Computed values

SbInNi2O6 (space group R3) | DFT (PBEsol) (remark: not the ground state) | maximum local spin moment: 1.557 μ_B [lab value: ordered moment 1.89 μB (trigonal corundum-related Ni3TeO6 type, for Ni, 1.7 K, neutron powder diffraction)]